First-principles data

## Ru2GeSi in P21
PET-OMat-S (machine-learned potential) results
average volume per atom: 14.0 Å^3/atom

## SeMoO6 in P4/mmm, under 2.5 GPa pressure
MACE-MPA-0 (machine-learned potential) results
average volume per atom: 13.2 Å^3/atom

## MnFePdNi in P4mm
r²SCAN results
average volume per atom: 13.1 Å^3/atom

## rhombohedral barium metatitanate, (0001)-plane biaxial strain: +2.4%
vdW-DF-cx results
average volume per atom: 13.4 Å^3/atom
measured: unstrained BaTiO3 (R3m): volume = 12.83 Å³/atom (diffraction)

## rock-salt TiN in Fm-3m, at 9 GPa
GFN1-xTB (tight binding) results
average volume per atom: 8.9 Å^3/atom
measured: TiN (Fm-3m) at ambient pressure: volume = 9.49 Å³/atom (diffraction)

## 2H-copper aluminum dioxide
GGA-PBEsol results
average volume per atom: 9.9 Å^3/atom
measured: volume = 9.99 Å³/atom (diffraction)

## PtPdSi2 in Pmc21, -0.75% uniaxial strain along [010]
GGA-PBE results
average volume per atom: 15.2 Å^3/atom

## Li2PbIn in P4/mmm
SCAN results
average volume per atom: 20.4 Å^3/atom

## CuIn2Al3O8 in Cm
SevenNet-l3i5 (machine-learned potential) results
average volume per atom: 11.4 Å^3/atom

## hcp yttrium in P63/mmc, under 4 GPa pressure
MEAM (force field) results
average volume per atom: 30.7 Å^3/atom
measured: Y (P63/mmc) at ambient pressure: volume = 33.79 Å³/atom (diffraction)

## In2B3N3As2 in Cm, under 5 GPa pressure
GGA-PBE results
average volume per atom: 13.2 Å^3/atom

## BAs in P63/mmc
vdW-DF2 results
average volume per atom: 20.7 Å^3/atom
measured: BAs (F-43m): volume = 13.63 Å³/atom (diffraction)